When monoclinic PbSn2O6 in Cm (temperature: 300) is calculated with r2SCAN, the maximum directional lattice thermal conductivity at 300 K from the Boltzmann transport equation with r2SCAN is 25.38 W/(m K), the lattice thermal conductivity along the least conductive direction at 300 K (r2SCAN) is 8.37 W/(m K), the κph anisotropy (most conductive over least conductive direction) at T = 300 K in r2SCAN is 3.0, the isotope-pure κph at T = 300 K, averaged over directions (BTE, r2SCAN) is 15.07 W/(m K), the mean phonon Γ/ω (r2SCAN, 300 K) is 1.1 % and the fraction of the phonon thermal conductivity carried by interband tunneling at 300 K (r2SCAN BTE) is 1 %.
When rhombohedral Cs4CdP2 in R-3m (temperature: 300) is calculated with r2SCAN+rVV10, the maximum directional lattice thermal conductivity at 300 K from the Boltzmann transport equation with r2SCAN is 0.80 W/(m K), the r2SCAN BTE phonon thermal conductivity κph in the direction of poorest heat conduction at 300 K is 0.62 W/(m K), the lattice thermal conductivity anisotropy ratio κ_max/κ_min at 300 K (BTE, r2SCAN) is 1.30, the isotope-pure κph at T = 300 K, averaged over directions (BTE, r2SCAN) is 0.74 W/(m K), the average phonon linewidth-to-frequency ratio at 300 K from the Boltzmann transport equation with r2SCAN is 4.1 % and the κ-weighted median phonon MFP (r2SCAN, BTE, 300 K) is 12.7 nm.
We ran r2SCAN on orthorhombic AlTaO4 in Pbcn (temperature: 300) and found that its maximum directional lattice thermal conductivity at 300 K from the Boltzmann transport equation with r2SCAN is 13.91 W/(m K), its isotope-pure κph at T = 300 K, averaged over directions (BTE, r2SCAN) is 11.12 W/(m K), its four-phonon scattering fraction for heat-carrying modes at 300 K from the Boltzmann transport equation with r2SCAN is 4 %, its κ-weighted median phonon MFP (r2SCAN, BTE, 300 K) is 44.1 nm, its r2SCAN phonon thermal conductivity in the a direction at 300 K from Boltzmann transport theory is 13.91 W/(m K) and its κL along b at 300 K (r2SCAN, phonon BTE) is 6.80 W/(m K). Experiment gives AlTaO4 (C2/m) a thermal conductivity of 3.9 W/(m K) (polycrystal, 94.5% dense, 298 K, laser flash with DSC heat capacity).
We ran r2SCAN on monoclinic Rb2Cd3O4 in C2/c (temperature: 300) and found that its maximum directional lattice thermal conductivity at 300 K from the Boltzmann transport equation with r2SCAN is 1.18 W/(m K), its isotope-pure κph at T = 300 K, averaged over directions (BTE, r2SCAN) is 0.91 W/(m K), its four-phonon scattering fraction for heat-carrying modes at 300 K from the Boltzmann transport equation with r2SCAN is 16 % and its κ-weighted median phonon MFP (r2SCAN, BTE, 300 K) is 3.4 nm.
We ran r2SCAN on trigonal CuTh3PO5 in P3m1 (temperature: 300) and found that its maximum directional lattice thermal conductivity at 300 K from the Boltzmann transport equation with r2SCAN is 9.83 W/(m K), its isotope-pure κph at T = 300 K, averaged over directions (BTE, r2SCAN) is 7.22 W/(m K), its four-phonon scattering fraction for heat-carrying modes at 300 K from the Boltzmann transport equation with r2SCAN is 3 %, its κ-weighted median phonon MFP (r2SCAN, BTE, 300 K) is 40.7 nm, its r2SCAN phonon thermal conductivity in the a direction at 300 K from Boltzmann transport theory is 9.83 W/(m K) and its κL along b at 300 K (r2SCAN, phonon BTE) is 9.83 W/(m K).
We ran r2SCAN on scheelite-type PbWO4 (temperature: 300) and found that its maximum directional lattice thermal conductivity at 300 K from the Boltzmann transport equation with r2SCAN is 1.49 W/(m K), its isotope-pure κph at T = 300 K, averaged over directions (BTE, r2SCAN) is 1.44 W/(m K), its mean phonon Γ/ω (r2SCAN, 300 K) is 4.1 %, its relative coherence contribution to the lattice thermal conductivity at 300 K (r2SCAN) is 22 %, its four-phonon scattering fraction for heat-carrying modes at 300 K from the Boltzmann transport equation with r2SCAN is 17 % and its κ-weighted median phonon MFP (r2SCAN, BTE, 300 K) is 3.9 nm.
We ran r2SCAN+rVV10 on zinc-blende MgS (temperature: 300) and found that its maximum directional lattice thermal conductivity at 300 K from the Boltzmann transport equation with r2SCAN is 42.04 W/(m K), its isotope-pure κph at T = 300 K, averaged over directions (BTE, r2SCAN) is 44.42 W/(m K), its four-phonon scattering fraction for heat-carrying modes at 300 K from the Boltzmann transport equation with r2SCAN is 12 % and its κ-weighted median phonon MFP (r2SCAN, BTE, 300 K) is 62.0 nm.
We ran r2SCAN on monoclinic FePS in P21/c (temperature: 300) and found that its maximum directional lattice thermal conductivity at 300 K from the Boltzmann transport equation with r2SCAN is 36.54 W/(m K), its isotope-pure κph at T = 300 K, averaged over directions (BTE, r2SCAN) is 33.52 W/(m K), its four-phonon scattering fraction for heat-carrying modes at 300 K from the Boltzmann transport equation with r2SCAN is 7 % and its κ-weighted median phonon MFP (r2SCAN, BTE, 300 K) is 49.2 nm.
When tetragonal TbAgTe2 in P-421m (temperature: 300) is calculated with r2SCAN, the maximum directional lattice thermal conductivity at 300 K from the Boltzmann transport equation with r2SCAN is 1.00 W/(m K), the isotope-pure κph at T = 300 K, averaged over directions (BTE, r2SCAN) is 0.99 W/(m K), the four-phonon scattering fraction for heat-carrying modes at 300 K from the Boltzmann transport equation with r2SCAN is 12 % and the κ-weighted median phonon MFP (r2SCAN, BTE, 300 K) is 25.3 nm.
When tetragonal PbZr(AsO4)2 in I-4 (temperature: 300) is calculated with r2SCAN, the maximum directional lattice thermal conductivity at 300 K from the Boltzmann transport equation with r2SCAN is 2.68 W/(m K), the r2SCAN BTE phonon thermal conductivity κph in the direction of poorest heat conduction at 300 K is 1.33 W/(m K), the lattice thermal conductivity anisotropy ratio κ_max/κ_min at 300 K (BTE, r2SCAN) is 2.01, the isotope-pure κph at T = 300 K, averaged over directions (BTE, r2SCAN) is 2.23 W/(m K), the mean phonon Γ/ω (r2SCAN, 300 K) is 2.8 % and the κ-weighted median phonon MFP (r2SCAN, BTE, 300 K) is 5.2 nm.
When trigonal Li2LuON in P3m1 (temperature: 300) is calculated with r2SCAN, the maximum directional lattice thermal conductivity at 300 K from the Boltzmann transport equation with r2SCAN is 10.25 W/(m K), the isotope-pure κph at T = 300 K, averaged over directions (BTE, r2SCAN) is 8.76 W/(m K), the four-phonon scattering fraction for heat-carrying modes at 300 K from the Boltzmann transport equation with r2SCAN is 6 % and the κ-weighted median phonon MFP (r2SCAN, BTE, 300 K) is 43.9 nm.
When monoclinic CoP2 in P21/c (temperature: 300) is calculated with r2SCAN, the maximum directional lattice thermal conductivity at 300 K from the Boltzmann transport equation with r2SCAN is 64.68 W/(m K), the lattice thermal conductivity along the least conductive direction at 300 K (r2SCAN) is 45.35 W/(m K), the κph anisotropy (most conductive over least conductive direction) at T = 300 K in r2SCAN is 1.4, the isotope-pure κph at T = 300 K, averaged over directions (BTE, r2SCAN) is 57.19 W/(m K), the mean phonon Γ/ω (r2SCAN, 300 K) is 0.2 % and the four-phonon scattering fraction for heat-carrying modes at 300 K from the Boltzmann transport equation with r2SCAN is 4 %.